ordered MoSe1.5Te0.5 in P-3m1, #164
functional: HSE06@PBE
calculated energy band gap: 0.8 eV
measured: MoSe1.5Te0.5 (alloy, P63/mmc): optical gap = 1.42 eV (1 layer, photoluminescence peak)

ordered W0.2Mo0.8 in I4/m, #87, (100) in-plane biaxial strain of +1%
functional: DFT-LDA
mean atomic volume: 15 Å3/atom

CaCdS2O8 in Amm2, #38, +1.2% uniaxial strain parallel to [100]
functional: SevenNet-0 (machine-learned potential)
mean atomic volume: 13 Å3/atom

ZnCd5Te6 in P31m, #157, (0001) in-plane biaxial strain of +2%
functional: r2SCAN meta-GGA
cell parameter a: 8.083 Å
c-axis length: 7.408 Å
theoretical density: 5.518 g/cm3
average distance from each atom to its closest neighbor: 2.781 Å
smallest first-neighbour distance of tellurium: 2.667 Å
longest Te–neighbour distance in the first coordination sphere: 2.889 Å

ordered Cd0.5Mg0.5 in P-6m2, #187, lattice parameters set to CdZn values
functional: PW91
density of states within about 0.2 eV of the Fermi energy: 0.285 states/eV per atom
average Fermi velocity: 11.97 10⁵ m/s

CoRuNi in P3m1, #156
functional: vdW-DF-cx
mean atomic volume: 12 Å3/atom

ordered Si2.5Ge0.5C2 in I-4m2, #119
functional: r2SCAN meta-GGA
E_form: 0.0 eV atom⁻¹

NaBiF6 in R-3, #148
functional: DFT-LDA
remark: doubtful: it relaxed to a cell whose proportions differ from the given one's by over 8%
mean atomic volume: 13 Å3/atom
measured: volume = 16.36 Å³/atom (diffraction)

MoN in P63/mmc, #194, (10-10) in-plane biaxial strain of +0.8%
functional: r2SCAN meta-GGA
density of states within about 0.2 eV of the Fermi energy: 0.374 states/eV per atom

Ti4IrAu3 in P4/mmm, #123
functional: MACE-MPA-0 (machine-learned potential)
mean atomic volume: 17 Å3/atom

MoPd2NiGe2 in P-4m2, #115, (100) in-plane biaxial strain of -1.6%
functional: r2SCAN meta-GGA
c-axis length: 6.660 Å
theoretical density: 9.625 g/cm3
lattice strain perpendicular to the (100) planes: 2.641 %

Li3Pb in Fm-3m
functional: DFT (PBE)
mean atomic volume: 19 Å3/atom
measured: volume = 18.69 Å³/atom (diffraction)

FeCo2Pd in P4/mmm, #123
functional: EAM (force field)
mean atomic volume: 12 Å3/atom

In3P2As in Imm2, #44
functional: DFT (PBEsol)
mean atomic volume: 26 Å3/atom

CdVN2 in R-3m
functional: MACE-MPA-0 (machine-learned potential)
elastic stiffness coefficient c44: 24.86 GPa
Poisson's ratio (Hill): 0.380
longitudinal acoustic velocity (polycrystalline average): 5.698 km s⁻¹
polycrystalline transverse sound velocity: 2.511 km s⁻¹
θD^el: 379.5 K

ordered GeS0.5Te0.5 in P4/mmm, #123
functional: PBEsol+U
mean atomic volume: 23 Å3/atom

cubic CsPbF3
functional: DFT (PBE)
theoretical density: 5.620 g/cm3
average distance from each atom to its closest neighbor: 2.651 Å
cell parameter a: 4.896 Å
mean F-site bond distance (CN = 2): 2.448 Å
measured: density = 6 g/cm³, a = 4.81 Å (perovskite, high-temperature form)

ferrite (Fe)
functional: DFT (PBE)
cell parameter a: 2.831 Å
theoretical density: 8.175 g/cm3
average distance from each atom to its closest neighbor: 2.452 Å
measured: a = 2.86 Å (α, bcc, 293 K), density = 7897 kg/m³ (293 K)

AuAlSe2 in Pmn21
functional: r²SCAN+D3(BJ)
remark: doubtful: the k-points may have missed a band edge, or a crossing of bands
effective mass of electrons: 0.46 m_0

Zr3Si3N8 in R3, #146
functional: DFT (PBEsol)
mh* (harmonic average over directions): 1.424 m_0

zinc-blende CdS in F-43m
functional: GW (G0W0@PBE)
calculated energy band gap: 2.1 eV
measured: band gap = 2.48 eV (cubic)

LiNbO3-type MnSnO3, (0001) in-plane biaxial strain of +1%
functional: DFT (PBEsol)
lattice strain perpendicular to the (0001) planes: -1.109 %

Ni7AuIn4 in P2/m, #10
functional: r2SCAN meta-GGA
mean atomic volume: 14 Å3/atom

LaIrNiAs2 in P3221
functional: DFT (PBE)
cell parameter a: 6.881 Å
c-axis length: 7.309 Å